α-Ta2C (space group P-3m1), at 9 GPa / PBEsol / volume 13 Å³/atom [experiment: Ta2C (P-3m1) at ambient pressure: volume 13.77 Å³/atom (293 K, diffraction)]